{"formula": "BaF6V(11-20) slab", "sg": "R-3m, #166", "case": "7.4 Å film", "xc": "HSE06 hybrid DFT", "magnetic moment per atom [μB per atom]": 0.1}
{"formula": "Al5Ga2P4Sb3", "sg": "R3m, #160", "case": "aluminum-site tin (site 1 of 5), 20% Sn", "xc": "r2SCAN meta-GGA", "lattice parameter a [angstrom]": 4.182, "c-axis length [angstrom]": 69.66, "average nearest-neighbor distance at the 4-coordinate dopant site [angstrom]": 2.528, "ΔV_atom/V_atom [%]": 4.606}
{"formula": "CuMg4Pt", "sg": "I422, #97", "xc": "PET-OMat-S (machine-learned potential)", "remark": "without LO-TO splitting", "highest optical phonon frequency at Γ [cm^-1]": 273}
{"formula": "Ba3MnO9Ti2", "sg": "P-3m1, #164", "xc": "AM05", "calculated largest spacing between adjacent energy levels near the Fermi level [eV]": 1.065, "calculated occupied-unoccupied gap [eV]": 1.065}
{"formula": "Se8V3W", "sg": "Cm, #8", "case": "two-dimensional crystal, 2 layers", "xc": "rVV10", "cleavage energy [J/m²]": 0.5}
{"formula": "Nb2S5", "sg": "C2/c, #15", "xc": "r2SCAN meta-GGA", "mh* (harmonic average over directions) [m_e]": 0.550}
{"formula": "Ga4N3P", "sg": "R3m", "case": "(11-20) surface, 6.7 Å film", "xc": "r²SCAN+SOC", "IP [eV]": 5.4}
{"formula": "Co4PdPt3", "sg": "P4/mmm, #123", "case": "platinum-site iridium (site 1 of 2), 16.7% Ir", "xc": "DFT (PBEsol)", "N(E) within ~0.4 eV of EF [states/eV per atom]": 1.261, "degree of spin polarisation around EF [%]": -44.63, "total spin magnetic moment of the cell [μB]": 17.61, "highest spin moment of any atom [μB]": 1.886}
{"formula": "MoO4Pb", "sg": "I4_1md, #109", "measured": "MoO4Pb (I41/a): volume = 14.88 Å³/atom (diffraction)", "xc": "r2SCAN meta-GGA", "average volume per atom [Å^3/atom]": 14}
{"formula": "HfO8Pb5", "sg": "P1, #1", "case": "middle pair", "xc": "HSE06 hybrid DFT", "remark": "doubtful: the reference from which the result counts may be unsound", "pair binding energy (negative = bound) [eV]": 2.404}
{"formula": "Cr7V(100) slab", "sg": "I4/mmm, #139", "case": "6.0 Å film", "xc": "r²SCAN+rVV10", "N(E) within ~0.2 eV of EF [states/eV per atom]": 1.069}
{"formula": "Au3Ag3Al2", "sg": "P-62m", "xc": "PET-OMat-S (machine-learned potential)", "lowest q = 0 optical phonon frequency ν_opt (minus sign if imaginary) [cm^-1]": 42.08}
{"formula": "Pb3S2Se(100) slab", "sg": "Immm, #71", "case": "8.4 Å film", "xc": "DFT (PBEsol)", "IP [eV]": 4.6}
{"formula": "rock-salt TmAs", "sg": "Fm-3m", "case": "(110) surface, 6.1 Å film", "xc": "PBEsol+SOC", "highest spin moment of any atom [μB]": 1.337, "largest single-atom μ_orb (magnitude) [μB]": 2.364}
{"formula": "Ti2Se3", "sg": "R-3c", "case": "(11-20) surface, 12.5 Å film", "xc": "DFT (PBEsol)", "surface energy σ [J/m²]": 0.8}
{"formula": "F4NbOTl(100) slab", "sg": "C2, #5", "case": "13.9 Å film", "xc": "DFT (PBEsol)", "mean nearest-neighbour (NN) spacing [angstrom]": 1.991, "distance between the top and bottom atomic planes of the slab [angstrom]": 12.86, "minimum distance between any two atoms [angstrom]": 1.778}